Calculated properties

PBEsol run on MgV2O4 [Cmcm], spins alternating (010) planes finished: DOS within ~0.4 eV of EF = 0.589 states/eV per atom, largest local spin magnetic moment μ_spin = 1.240 μB, relative energy vs. FM start = -54.25 meV per V atom [experimental value: MgV2O4 (tetragonally distorted spinel, I-4m2): ordered moment = 0.47 μB (for V, neutron diffraction)]
PBEsol+SOC run on CrPt [No. 51], under biaxial strain of -3% in the (001) plane finished: DOS within ~0.4 eV of EF = 0.968 states/eV per atom, largest local spin magnetic moment μ_spin = 1.873 μB, maximum absolute site-resolved orbital moment m_orb = 0.059 μB [experimental value: unstrained CrPt (CuAuI type, P4/mmm): ordered moment = 2.24 μB (for Cr, 300 K, atomically ordered)]
HSE06+D3(BJ) run on C2H3HgClN [No. 11] finished: DOS within ~0.4 eV of EF = 0.058 states/eV per atom
PBEsol run on orthorhombic BiFeO3, at 4 gigapascals (remark: not the ground state) finished: DOS within ~0.4 eV of EF = 0.645 states/eV per atom, spin polarization P close to the Fermi level = -58.85 %, largest local spin magnetic moment μ_spin = 2.580 μB [experimental value: BiFeO3 (R3c): ordered moment = 3.9 μB (for Fe, give or take 0.2, including the spin that spreads onto neighbouring oxygen, at 5 K, by inelastic neutron scattering, on a single crystal)]
vdW-DF2 run on Hf4VSSe9 [No. 156], in the unit cell of Hf4ZrSSe9 finished: DOS within ~0.4 eV of EF = 0.257 states/eV per atom, spin polarization P close to the Fermi level = 66.03 %, largest local spin magnetic moment μ_spin = 1.614 μB
r²SCAN run on MgCu2SiS2TeSe [No. 8], Cm atomic arrangement with 50% mixed pairs finished: DOS within ~0.4 eV of EF = 0.156 states/eV per atom, energy relative to the Cm ordering with 67% unlike pairs = 103.9 meV atom⁻¹
optB88-vdW run on NbIrSi [No. 62] finished: DOS within ~0.4 eV of EF = 0.399 states/eV per atom
HSE06 run on W2Mo2NbCrC6 [No. 8], under biaxial strain of -1.2% in the (001) plane finished: DOS within ~0.4 eV of EF = 0.237 states/eV per atom, strain energy = 7.385 meV atom⁻¹, average of the two in-plane principal stresses (tension taken as positive) = -9.975 GPa
PBEsol run on ScAu4As2 [No. 136], in the unit cell of ScCu4As2 finished: DOS within ~0.4 eV of EF = 0.292 states/eV per atom
r²SCAN run on Au3AgBi2In2 [Pmmm] finished: DOS within ~0.4 eV of EF = 0.382 states/eV per atom
PBEsol run on Pd3AgSn2Sb6 [R-3] finished: DOS within ~0.4 eV of EF = 0.489 states/eV per atom
rMS-RPBEl run on Zr5BSn3 [No. 193] finished: DOS within ~0.4 eV of EF = 0.578 states/eV per atom
optPBE-vdW run on Nb2CoIrNi8 [No. 115], +1.6% axial strain in the [100] direction finished: DOS within ~0.4 eV of EF = 1.058 states/eV per atom, spin polarization P close to the Fermi level = -25.22 %, largest local spin magnetic moment μ_spin = 1.439 μB
r²SCAN run on PtZn [No. 59], in the unit cell of PtAg finished: DOS within ~0.4 eV of EF = 0.381 states/eV per atom
PBEsol run on TiRuSi [No. 62], -2% axial strain in the [010] direction (remark: doubtful: the average over energy may be far from the value at the Fermi level itself, and can even change the other way) finished: DOS within ~0.4 eV of EF = 0.631 states/eV per atom
AM05 run on CuMoO4 [P2/c] finished: DOS within ~0.4 eV of EF = 0.546 states/eV per atom, largest local spin magnetic moment μ_spin = 0.000 μB
HSE06 run on V2MnPd9 [P4/mmm], on the lattice of Nb2MnPd9 finished: DOS within ~0.4 eV of EF = 0.580 states/eV per atom, spin polarization P close to the Fermi level = 1.55 %, largest local spin magnetic moment μ_spin = 4.553 μB
mBEEF run on Zr5Ge3 [No. 193], at 3 gigapascals finished: DOS within ~0.4 eV of EF = 0.480 states/eV per atom
r²SCAN run on BaSr3Au4Si4 [No. 12] finished: DOS within ~0.4 eV of EF = 0.585 states/eV per atom
rev-vdW-DF2 run on ZrSn3S7Te [No. 156], +0.8% axial strain in the [1-100] direction finished: DOS within ~0.4 eV of EF = 0.212 states/eV per atom, strain energy = 0.392 meV atom⁻¹, longitudinal stress in uniaxial tension (+) or compression (−) = 0.681 GPa
PBEsol run on BaVAs2O8 [C2/m], +1% biaxial strain in the (001) plane finished: DOS within ~0.4 eV of EF = 0.223 states/eV per atom, spin polarization P close to the Fermi level = 95.76 %, largest local spin magnetic moment μ_spin = 0.746 μB, strain energy = 1.161 meV atom⁻¹, average of the two in-plane principal stresses (tension taken as positive) = 1.446 GPa
rVV10+SOC run on CdI2-type FeBr2, ↑↑↓ (remark: doubtful: the run may have ended in a false, metastable or unconverged electronic or spin state) finished: DOS within ~0.4 eV of EF = 1.236 states/eV per atom, total energy with respect to the ferromagnetically initialised state = 101.2 meV per Fe atom
r2SCAN+D3(BJ) run on HfVPt2Se8 [No. 10], ferromagnetic (100) planes stacked antiferromagnetically finished: DOS within ~0.4 eV of EF = 0.406 states/eV per atom, largest local spin magnetic moment μ_spin = 1.551 μB, relative energy vs. FM start = 61.62 meV per V atom
r2SCAN+D3(BJ) run on Hf3SnSe8 [No. 166] finished: DOS within ~0.4 eV of EF = 0.170 states/eV per atom